PtSn2Ti2S10 [P-3m1] / LAK / calculated smallest direct gap 0.738 eV
CuNiRuNb [Pmmm] / LDA / energy of formation -0.18 eV/atom
Ca2AgMg [Amm2] / PBEsol / transverse speed of sound in a polycrystal 1.936 km/s / elastic Debye temperature 211.2 K
BiRbFr2H5F [I4mm] / HSE12 (remark: doubtful: the cell and its end members may not have kept one structure) / energy of mixing from Fr2RbBiF6 and Fr2RbBiH6 in the Fm-3m structure -16.83 meV/atom
YNa2CsCl6 [R3] / HSE06+BSE / binding energy of the lowest direct exciton 1.938 eV / energy of the lowest bright exciton 4.968 eV / refractive index at 589 nm with excitons 1.780
Y2SeS2 [C2/m] / r2SCAN+D3(BJ) / calculated band gap 1.68 eV
ordered BaGaTa0.5Nb0.5O5 [P-1] / r2SCAN / mean electronic relative permittivity 4.188 / long-wavelength refractive index (mean over directions) 2.046
palladium tetrafluoride [Fdd2] / r2SCAN+SOC / calculated band gap 1.29 eV
ordered Si0.5Ge0.5 [P-6m2] / LDA / volume 20.9 Å³/atom
Ti2Hf3WC3 [P3m1] / SOGGA / density of states within about 0.2 eV of the Fermi level 0.753 states/eV per atom
PbRbSbBr4Cl2 [C2] / HSE06 / energy of formation -1.17 eV/atom
B-type scandium oxide [C2/m], -0.75% uniaxial strain parallel to [001] / HISS / calculated smallest direct gap 6.395 eV; vs experiment: unstrained Sc2O3 (Ia-3): band gap 6.0 eV (approximate)
AgHg2InTe4 [I-42m] / PET-MAD-S 1.6 (machine-learned potential) / volume 34.8 Å³/atom
Sr2RuGa [R3m] / LDA / volume 30.5 Å³/atom
Al5In2P3As4 [R3m], -3% uniaxial strain parallel to [0001] / MACE-MPA-0+D3(BJ) (machine-learned potential) / volume 22.8 Å³/atom
lead diselenide [Pa-3], +2.4% equibiaxial strain in (111), other strain components zero / PBEsol / calculated band gap 0.37 eV
Ni5Cr [Cmmm] / vdW-DF-cx / net moment 0.24 μB/atom
GaFe3Si2 [P6/mmm] / HSE06 / net moment 0.00 μB/atom
Sc3N2 [P-3m1] / PET-OMAD-S (machine-learned potential) / elastic constant C44 33.80 GPa / Poisson's ratio (Hill average) 0.280 / longitudinal speed of sound in a polycrystal 7.315 km/s / transverse speed of sound in a polycrystal 4.046 km/s / elastic Debye temperature 561.2 K
rock-salt ThN [Fm-3m] / TPSS / calculated band gap 0.00 eV
Cu2BeBrCl3 [Cm], (010) biaxial strain, ε = -2.4% / HSE06 / lowest optical phonon at the zone centre (negative if imaginary) 50.91 cm⁻¹
Ga2InP2Sb [Imm2], -0.75% uniaxial strain parallel to [010] / r2SCAN / energy relative to the unstrained cell 0.464 meV/atom / uniaxial stress, positive in tension -0.808 GPa
InTi3N [Pmmm] / r2SCAN / phonon-limited resistivity at 300 K 52.6 μΩ cm
Cu2Nb [P6/mmm], pressurized to 12 GPa / PET-OMAD-S (machine-learned potential) / lowest optical phonon at the zone centre (negative if imaginary) 100.5 cm⁻¹
CrWZr4 [P4/mmm], in the Ta4WCr lattice / PBEsol+DMFT / largest lasting moment of a d shell in the paramagnet 0.973 μB / largest instantaneous moment of a d shell 2.180 μB / mass enhancement of the quasiparticles 1.322
rock salt strontium polonide / PBEsol+SOC / volume 38.9 Å³/atom; vs experiment: volume 39.23 Å³/atom (diffraction)
Au2InBi2Sb [P-4m2] / r2SCAN / volume 27.1 Å³/atom
Mn2V3TaTi4 [Amm2] / MACE-MPA-0 (machine-learned potential) / energy of formation -0.09 eV/atom
Y2CuIn [Fm-3m] / PBEsol / lowest optical phonon at the zone centre (negative if imaginary) 41.74 cm⁻¹
mercury(II) molybdate [C2/c], +1.6% uniaxial strain parallel to [100] / r2SCAN / mean transverse strain -0.965 %
ZnSr2O2Cl2 [I4/mmm] / HISS / mean electron mass 0.39 m_e
SnTi2SSe5 [P3m1] / r2SCAN+D3(BJ) / density 5.150 g/cm³ / mean distance to the nearest neighbour 2.573 Å / lattice constant a 3.627 Å / lattice constant c 18.16 Å / mean distance from the Ti site to its 6 nearest neighbours 2.543 Å